Computed values

Within DFT (LDA), Cs2NbOCl5 (I4mm) (remark: doubtful: it includes the strain energy of another functional's geometry) is found to have a formation energy of -2.1 eV per atom.
Within AM05, AuBiIn (P6_3mc) is found to have a formation energy of -0.1 eV per atom.
F6K2Pd (P-3m1) was studied in vdW-DF2, where its formation energy equals -2.4 eV per atom. In experiments on it, the formation enthalpy is -2040 kJ/mol (at 298 K, by solution calorimetry).
Cu2InSn4 (R-3m) was studied in SevenNet-0 (machine-learned potential), where its formation energy equals 0.0 eV per atom.
Ca6OSn2 (Fm-3m) was studied in DFT-PBEsol, where its formation energy equals -1.2 eV per atom.
Within hybrid DFT (HSE06), AlBa2Te4 (P2_1/m) is found to have a formation energy of -1.4 eV per atom.
LaLuO3 (Pmn2_1) was studied in MACE-MPA-0+D3(BJ) (machine-learned potential), where its formation energy equals -3.7 eV per atom.
Mo3O8W (Pm-3m) was studied in DFT (r2SCAN), where its formation energy equals -1.9 eV per atom.